| Compound | Symmetry | System | Method | Remark | Result | lab value |
|---|---|---|---|---|---|---|
| TaCrAlC | P-3m1 | at 10 GPa | MACE-MPA-0 (machine-learned potential) | - | volume 12.5 Å³ per atom | - |
| Sn₃SiO₈ | Immm | - | MACE-MPA-0 (machine-learned potential) | - | shear modulus (Hill average) 90.55 GPa; Young's modulus (Hill average) 234.1 GPa | - |
| Cu₂InAlO₄ | C2/m | - | GGA-PBE | - | mean electron mass 0.50 electron masses | - |
| LaYAl₂O₆ | I-42m | -1.5% uniaxial strain along [001] | optB86b-vdW | doubtful | hole mass (harmonic mean over directions) 1.196 m_e | - |
| W₂SiC | P4/mmm | on the lattice of Ta2SiC | LDA | - | density of states within about 0.2 eV of the Fermi level 0.672 states/eV per atom; mean Fermi velocity 4.673 10⁵ m/s | - |
| Ba3ZnP2S | P4/mmm | - | GGA-PBE | - | lowest optical phonon at the zone centre (negative if imaginary) 31.88 cm⁻¹ | - |
| cubic perovskite BaFeO₃ | - | no spin | r²SCAN | doubtful | density of states within about 0.4 eV of the Fermi level 1.105 states/eV per atom | - |
| V₂CSi | R-3m | - | GGA-PBEsol | - | energy of formation -0.52 eV per atom | - |
| SnSi3 | R3 | - | HSE06@PBE | - | theoretical band gap 0.86 eV | - |
| thorium oxytelluride | P4/nmm | - | SevenNet-l3i5 (machine-learned potential) | - | volume 22.0 Å³ per atom | volume 21.47 Å³/atom (diffraction) |
| Pt₃Zn₃AlSn | Amm2 | - | GGA-PBE | - | lattice constant a 4.225 Å; lattice constant b 7.321 Å; lattice constant c 8.269 Å; density 12.04 g/cm³; mean distance to the nearest neighbour 2.621 Å; shortest distance from Pt to its first shell of neighbours 2.550 Å | - |
| Na₂Li₂OS | R3m | - | r²SCAN | - | theoretical smallest direct gap 2.980 eV | - |
| In₂PSb | R-3m | - | GGA-PBEsol | - | density of states within about 0.2 eV of the Fermi level 0.468 states/eV per atom; mean Fermi velocity 8.108 10⁵ m/s | - |
| Si₂SeCTe₅ | P3m1 | - | LDA | doubtful | density of states within about 0.2 eV of the Fermi level 0.150 states/eV per atom | - |
| Cu6AlSn | Pmm2 | - | SevenNet-l3i5 (machine-learned potential) | - | bulk modulus 125 GPa | - |
| Hf₂TiVN₄ | P4mm | -2.4% uniaxial strain along [100] | PET-OMat-S (machine-learned potential) | - | volume 10.6 Å³ per atom | - |
| Ga₂NP | Cm | - | GGA-PBEsol | - | volume 15.4 Å³ per atom | - |
| BiSbTe₃ | R3m | - | PBE+D3 | - | volume 33.2 Å³ per atom | - |
| Li₄Cl₃Br | Cmmm | -3% uniaxial strain along [100] | HSE06@PBE | - | theoretical smallest direct gap 6.737 eV | - |
| Zn₅SSe₂Te₂ | Imm2 | -0.8% uniaxial strain along [100] | r²SCAN | - | mean electron mass 0.14 electron masses | - |
| pyrite-type CdSe₂ | Pa-3 | +2% biaxial strain in the (001) plane | PET-OMat-S (machine-learned potential) | - | volume 26.2 Å³ per atom | - |
| Cd4Se3Te | Pmm2 | - | r²SCAN | - | shear modulus (Hill average) 14.98 GPa; Young's modulus (Hill average) 40.75 GPa; Poisson's ratio (Hill average) 0.360; longitudinal speed of sound in a polycrystal 3.515 km/s; transverse speed of sound in a polycrystal 1.643 km/s | - |
| OsS2 | Pa-3 | on the lattice of FeS2 | PET-MAD-S 1.6 (machine-learned potential) | - | shear modulus (Hill average) 176.3 GPa; Young's modulus (Hill average) 448.1 GPa; elastic constant C11 666.8 GPa; elastic constant C12 155.8 GPa; elastic constant C44 136.9 GPa; Poisson's ratio (Hill average) 0.271 | - |
| cubic lanthana | Ia-3 | - | r²SCAN | - | theoretical band gap 3.89 eV | La2O3 (C-form, Ia-3): optical gap 5.6 eV (film, onset of strong absorption, UV absorption edge) |